DFT results

optB86b-vdW gives ordered Hf₀.₅Ti₀.₅C (space group Cmmm, no. 65) a density of states within about 0.2 eV of the Fermi level of 0.254 states/eV per atom.

PBE predicts that CrGeTe₂ (space group Pnnm, no. 58) (biaxial ε_∥ = -0.8%, (001) plane) has a magnetic moment of 1.00 μB/atom.

PBE gives PtFeLu (space group Imma, no. 74) (with the lattice vectors of GdFePt) a magnetic moment of 0.81 μB/atom.

PBEsol gives InGa2AlP4 (space group P-4m2) (+4.5% uniaxial strain along [001], other dimensions held) (remark: without LO-TO splitting) a highest zone-center phonon of 422 cm-1.

HSE06 gives a two-dimensional crystal of WSSe a calculated band gap of 0.00 eV.

vdW-DF-cx predicts that ordered Sn₀.₂Si₀.₃Ge₀.₅ (space group Imm2, no. 44) (+1.5% axial strain in the [010] direction) has a volume of 24.6 Å³/atom.

SevenNet-0+D3(BJ) (machine-learned potential) gives GeSi3O8 (space group P321) (P321 order with 12% unlike pairs) a formation energy of -2.54 eV/atom.

PBEsol gives Nb₂YLaO₈ (space group C2, no. 5) (biaxial ε_∥ = +1.5%, (010) plane) a volume of 13.1 Å³/atom.

PBE+D3 gives GaAs a bulk modulus of 64 GPa. Experiment gives it a bulk modulus of 75.2 GPa (300 K).

SevenNet-l3i5 (machine-learned potential) predicts that Ti₂ZrPb₃O₉ (space group P4/mmm, no. 123) has a volume of 13.4 Å³/atom.

r²SCAN gives TaCu₃As₂I₂ (space group Cmm2, no. 35) (biaxial ε_∥ = +1.5%, (010) plane) a hole mass (harmonic mean over directions) of 0.445 m_e.

revPBE predicts that a two-dimensional crystal of NiSBr (+3% uniaxial strain along the shortest lattice vector) has a calculated band gap of 0.00 eV.

PBE0 predicts that rutile SnO₂ has a calculated band gap of 3.74 eV. In experiments on SnO2 (P42/mnm), the band gap is 3.6 eV (n-type).

PBE+D3(BJ) predicts that ScSbTe₃ (space group Cm, no. 8) (1 GPa) has a volume of 27.8 Å³/atom.

AM05 gives BaLaBi2Sb2 (space group Cm) a calculated band gap of 0.00 eV.

PBE predicts that PbCd₃S₂Se₂ (space group Pm, no. 6) has a volume of 30.3 Å³/atom.

PET-MAD-S 1.6+D3(BJ) (machine-learned potential) gives BiTeF (space group P6₃mc, no. 186) a formation energy of -1.23 eV/atom.

PET-OMAD-S (machine-learned potential) predicts that ordered HgS₀.₈₇₅Se₀.₁₂₅ (space group P3m1, no. 156) has an elastic constant C44 of 11.28 GPa.

PBE+U predicts that Co₁₁LiO₁₇ (space group R3m, no. 160) has a formation energy of -1.31 eV/atom.

PET-OMAD-S (machine-learned potential) gives Hg₃S₂Te (space group P3m1, no. 156) a shear modulus (Hill average) of 11.97 GPa, a Young's modulus (Hill average) of 33.22 GPa, an elastic constant C11 of 69.50 GPa, an elastic constant C12 of 39.76 GPa, an elastic constant C13 of 35.48 GPa and an elastic constant C33 of 85.31 GPa.

HSEsol gives In2GaAs3 (space group P3m1) a calculated smallest direct gap of 0.286 eV.

PW91 predicts that ordered W₀.₅Mo₀.₅ (space group Cmmm, no. 65) (biaxial ε_∥ = +1.5%, (010) plane) has a volume of 16.2 Å³/atom.

PBEsol gives SnS₂ (space group I4/m, no. 87) (-0.75% axial strain in the [001] direction) a mean transverse strain of 0.330 %.

HSE06@PBE predicts that HfSrO₃ (space group Imma, no. 74) has a calculated smallest direct gap of 5.874 eV. Experiment gives HfSrO3 (Pnma) a band gap of 6.1 eV (film, spectroscopic ellipsometry).